Calculated properties

Formula	Symmetry	System	Theory	Remark	Result	measured
MoO2	Pnma	-	r2SCAN+U	-	bulk modulus 179 GPa	-
CdNd2Sb4	P-4m2	(113)-oriented surface	r2SCAN+rVV10	-	surface formation energy 0.87 J/m²	-
NbW8	R-3	(5-4-13)-oriented surface	r2SCAN	-	work function Φ 4.21 eV	-
Pd16S7	I-43m	-	r2SCAN	-	ρ_calc 8.81 g/cc; ΔE vs. competing phases -3 meV atom⁻¹; atomization energy per atom 4.05 eV/atom; total DOS at the Fermi energy 0.68 per eV per atom	-
Ni3Pt4Ta	I4/mmm	(114)-oriented surface	r2SCAN	-	work function Φ 5.09 eV	-
Bi4O4Se3	Amm2	-	r2SCAN	no self-trapped carrier was found	self-trapping energy E_ST of a hole 0.00 eV	-
m-Al13Co4	C2/m	(100)-oriented surface, ISPIN = 1	r2SCAN	-	work function Φ 4.23 eV	-
AlFe2V	Fm-3m	-	r2SCAN+rVV10	-	mean atomic volume 11.2 Å^3/atom	-
Ba2CuPt	Amm2	-	r2SCAN+rVV10	-	ΔE_f -0.44 eV/atom	-
GaSi2Y6	Immm	-	r2SCAN	-	ΔE_f -0.61 eV/atom	-
HfRu2Ta	Fm-3m	-	r2SCAN	-	mean atomic volume 16.2 Å^3/atom	-
GaTa	Cmcm	-	r2SCAN	-	ρ_calc 12.87 g/cc; ΔE vs. competing phases 52 meV atom⁻¹; atomization energy per atom 5.67 eV/atom; total DOS at the Fermi energy 0.21 per eV per atom	-
β-GeS2	P21/c	Ta on Ge's site	the study of a defect in HSE06 (with r2SCAN+rVV10's lattice and size correction)	-	HSE06 donor ionization energy 1.69 eV; acceptor transition level of the defect above the valence band maximum (HSE06) 2.84 eV; HSE06 energy separation between the deepest defect level and the nearest band edge 1.69 eV	-
HfIrGa	Pnma	-	r2SCAN	-	magnetic moment 0.00 μB/atom	-
orthorhombic In2O12W3	-	-	r2SCAN	-	mean atomic volume 18.7 Å^3/atom	volume 18.38 Å³/atom (diffraction)
L21 InPd2Y	-	-	r2SCAN	-	ΔE_f -0.87 eV/atom	-
Sc2PtGe	Fm-3m	-	r2SCAN	-	ρ_calc 8.09 g/cc; ΔE vs. competing phases 166 meV atom⁻¹; atomization energy per atom 5.37 eV/atom; total DOS at the Fermi energy 0.48 per eV per atom	-
HfAu2	I4/mmm	-	r2SCAN	-	ΔE_f -0.60 eV/atom	-
CuRhTe4	P21/c	-	r2SCAN	-	ΔE_f -0.26 eV/atom	-
ordered Ga0.75Al0.25N	Cm	-	r2SCAN	-	ΔE_f -0.88 eV/atom	-
B8F32Ga7Ru	P1	(-111)-oriented surface	r2SCAN	-	surface formation energy 0.08 J/m²	-
ordered Mg0.75Cd0.25Se	P-43m	(110)-oriented surface	r2SCAN+rVV10	-	surface formation energy 0.60 J/m²	-
CaN2Nb	I41/amd	-	r2SCAN	-	magnetic moment 0.00 μB/atom	-
GeO8Ti3	C222	-	a calculation of effective masses (r2SCAN on HSE06's structure, without spin-orbit coupling)	-	splitting between the spin-up and spin-down valence band maxima 0.00 eV	-
Ba2GeN	P21/c	-	r2SCAN	-	modulus of rigidity (G) 12 GPa; modulus of elasticity 31 GPa	-
GeHg2Te4	I-42m	-	r2SCAN+rVV10	-	magnetic moment 0.00 μB/atom	-
InS3Y	P21/m	-	HSE06	-	calculated E_g (direct) 3.04 eV; calculated E_g (with SOC) 2.99 eV	-
Re3Si5Y2	P4/mnc	-	r2SCAN	-	mean atomic volume 16.5 Å^3/atom	-
TaW7	P4/mmm	-	r2SCAN	-	ΔE_f -0.06 eV/atom	-
AgScSe2	P-3m1	neutral Ag vacancy, Ag-rich	r2SCAN	-	E_form 0.21 eV	-
N4ScZr4	I4/m	-	r2SCAN	-	elongation of the equilibrium morphology 1; flatness of the minimum-surface-energy crystal shape 1.034; relative area of the most exposed facet family in the Wulff construction 60 %; mean specific surface energy of the Wulff polyhedron 1.61 J/m²; energy of formation for a particle 5 nanometres in size -1.589 eV/atom; equilibrium morphology sphericity 0.82	-
As5Se8	F-43m	-	r2SCAN+rVV10	-	modulus of rigidity (G) 7 GPa; modulus of elasticity 20 GPa	-